DFT results

* HfTiRhAu3 [#99], 1 + 1 superlattice: DFT (r2SCAN) formation energy from the elements -0.66 eV atom⁻¹
* Sr2CaMgCd2Sb2As2 [#8]: DFT-PBEsol hole effective mass (harmonic mean over directions) 0.146 m₀
* HfNbSi [#46]: DFT-PBEsol formation energy from the elements -0.72 eV atom⁻¹
* Ti2ZnCdMg4 [#123], 1 + 1 superlattice: DFT (r2SCAN) (remark: not the ground state) spin polarization ratio near the Fermi energy -3.20 %, maximum local spin moment 1.415 Bohr magnetons
* Cd2Hg2SeTe3 [#156], 2 + 2 superlattice: SevenNet-l3i5+D3(BJ) (machine-learned potential) average volume per atom 33.5 Å³/atom
* SrYO2I [#107]: vdW-DF2 hole effective mass (harmonic mean over directions) 2.932 m₀
* Al2SeSBrCl [#6], 2 + 2 superlattice: r²SCAN+D3(BJ) onset of the high-absorption region (α ≥ 10/μm) 4.958 eV, 589 nm reflectivity 12.80 %, refractive index at a wavelength of 589 nm 2.114, extinction coefficient k at 589 nm 0.000, refractive index at a wavelength of 193 nm 2.670, extinction coefficient k at 193 nm 1.461
* Sc6SiGeS4 [Pmmm], 1 + 1 superlattice: DFT (r2SCAN) average volume per atom 18.8 Å³/atom
* Y4C2SeS [#160], 1 + 1 superlattice: DFT (r2SCAN) formation energy from the elements -1.45 eV atom⁻¹
* L12 TiPd3: PET-OMAD-S (machine-learned potential) average volume per atom 14.5 Å³/atom [measured: volume = 13.94 Å³/atom (diffraction)]
* FeCoC [#18], 2 + 2 superlattice: PET-OMat-S (machine-learned potential) K0 227 GPa
* Sc4FeCo [I422]: DFT-PBEsol near-Fermi-level density of states (DOS, window half-width ≈ 0.4 eV) 1.157 states/eV per atom
* Nb5RuSi2 [#115]: r²SCAN+D3(BJ)-ATM average volume per atom 15.7 Å³/atom
* MoTaO4 [#10]: r²SCAN+rVV10 net magnetic moment μ 0.50 Bohr magnetons per atom
* Ba2Cu3 [#166]: DFT-PBEsol average volume per atom 27.2 Å³/atom
* Cs2AuCuTeSe [#8], 1 + 1 superlattice: DFT (r2SCAN) formation energy from the elements -0.83 eV atom⁻¹